First-principles data

CaCN2 (P63/mmc); EV93; hole mass (harmonic mean over directions): 0.922 m_e
RbVOCl4 (C2); r2SCAN+D3(BJ) (remark: doubtful); hole mass (harmonic mean over directions): 4.395 m_e
InGaAlTe3 (#8), +0.8% biaxial strain in the (001) plane; r2SCAN+D3(BJ); hole mass (harmonic mean over directions): 0.676 m_e; energy relative to the unstrained cell: 0.647 meV/atom; mean in-plane stress, positive in tension: 0.427 GPa
MgHg2S3 (Cc); revTPSS; hole mass (harmonic mean over directions): 0.302 m_e
ZrS3 (Cmcm), +1.5% uniaxial strain along [001], other dimensions held; GFN1-xTB (tight binding) (remark: doubtful: it relaxed to a cell whose proportions differ from the given one's by over 8%); hole mass (harmonic mean over directions): 2.116 m_e; energy relative to the unstrained cell: 1.530 meV/atom; uniaxial stress, positive in tension: 1.696 GPa; vs observed: unstrained ZrS3 (P21/m): hole mass = 0.49 m_e (along a, nano-ARPES)
SrIn2O4 (#40), +1.5% biaxial strain in the (001) plane, other dimensions held; GGA-PBEsol; hole mass (harmonic mean over directions): 1.196 m_e; energy relative to the unstrained cell: 2.570 meV/atom; mean in-plane stress, positive in tension: 1.557 GPa
Sn3Pb3Se5Te (#99); r2SCAN meta-GGA; hole mass (harmonic mean over directions): 0.210 m_e
NaNbS2 (#187), -3% biaxial strain in the (0001) plane; r2SCAN+D3(BJ) (remark: doubtful); hole mass (harmonic mean over directions): 0.595 m_e
Sr3ZnO4 (#38); GGA-PBEsol (remark: doubtful); hole mass (harmonic mean over directions): 3.379 m_e
Cs4CdZnSn2 (#12); r2SCAN meta-GGA; hole mass (harmonic mean over directions): 0.817 m_e
GeSi5 (C222); r2SCAN meta-GGA; hole mass (harmonic mean over directions): 0.210 m_e
ZnO (#156), +2.4% biaxial strain in the (0001) plane; r2SCAN meta-GGA; hole mass (harmonic mean over directions): 0.548 m_e; median energy of the optical transitions: 7.699 eV; energy relative to the unstrained cell: 9.883 meV/atom; mean in-plane stress, positive in tension: 5.340 GPa; vs observed: unstrained ZnO (P63mc): hole mass = 0.59 m_e (overall value)
Al4ZrTi2O12 (R-3), +3% uniaxial strain along [11-20]; GGA-PBEsol; hole mass (harmonic mean over directions): 1.307 m_e; energy relative to the unstrained cell: 7.814 meV/atom; uniaxial stress, positive in tension: 8.589 GPa
monoclinic CaGe2O5; r2SCAN meta-GGA; hole mass (harmonic mean over directions): 2.658 m_e
SnPb3O6 (#146); DFT-LDA; hole mass (harmonic mean over directions): 1.150 m_e
scheelite YNbO4, -1% biaxial strain in the (001) plane; r2SCAN meta-GGA (remark: doubtful); hole mass (harmonic mean over directions): 2.042 m_e